Experiment gives TaN (P-62m) a volume of 11.34 Å³/atom (diffraction). With DFT-PBEsol, we obtain for TaN (space group P-62m) a mean atomic volume of 11.2 Å^3/atom.

With SevenNet-0 (machine-learned potential), we obtain for MnFe2Ni9 (space group P-3m1) a mean atomic volume of 11.1 Å^3/atom.

Calculations on Cs4TlIn3I8 (space group P-3m1) with PET-OMAD-S (machine-learned potential) yield a mean atomic volume of 46.9 Å^3/atom.

Calculations on Li3Mg5 (space group Im-3m) with PET-MAD-S 1.6 (machine-learned potential) yield a mean atomic volume of 20.8 Å^3/atom.

Experiment gives RbF (Fm-3m) a volume of 22.43 Å³/atom (diffraction). Calculations on rock-salt rubidium fluoride with DFT-PBE yield a mean atomic volume of 23.7 Å^3/atom.

With DFT-PBEsol, we obtain for Fe2RuCo3Ni6 (space group Cm) a mean atomic volume of 10.7 Å^3/atom.

With DFT (LDA), we obtain for LiSbSe2 (space group Cm) a mean atomic volume of 22.3 Å^3/atom.

Calculations on YAlF6 (space group P4/mmm) with DFT-r2SCAN yield a mean atomic volume of 16.1 Å^3/atom.

Calculations on BiSb3Se4Te2 (space group Pm) with r²SCAN+D3(BJ) yield a mean atomic volume of 29.5 Å^3/atom.

Calculations on MgSb2 (space group P21/m) with PET-MAD-S 1.6 (machine-learned potential) (remark: doubtful: it relaxed to a cell whose proportions differ from the given one's by over 8%) yield a mean atomic volume of 30.4 Å^3/atom.

With DFT-PBEsol, we obtain for YTh (space group P4/mmm) a mean atomic volume of 30.6 Å^3/atom.

Calculations on ordered In0.75Ga0.25Te0.75Se0.25 (space group Immm) with DFT-PBEsol yield a mean atomic volume of 26.8 Å^3/atom.

Calculations on Mn3Ga (space group P-6m2) with DFT-PBEsol yield a mean atomic volume of 11.3 Å^3/atom.

When SiS2 (I-42d) is measured, the volume is 21.34 Å³/atom (diffraction). Calculations on SiS2 (space group P3221) with DFT-PBEsol yield a mean atomic volume of 21.0 Å^3/atom.

When WP (Pnma) is measured, the volume is 14.39 Å³/atom (diffraction). Calculations on WP (tungsten phosphide) (space group I41md) with DFT-PBEsol yield a mean atomic volume of 14.3 Å^3/atom.

Calculations on AlBPN (space group P3m1) with PET-OMat-S (machine-learned potential) yield a mean atomic volume of 11.6 Å^3/atom.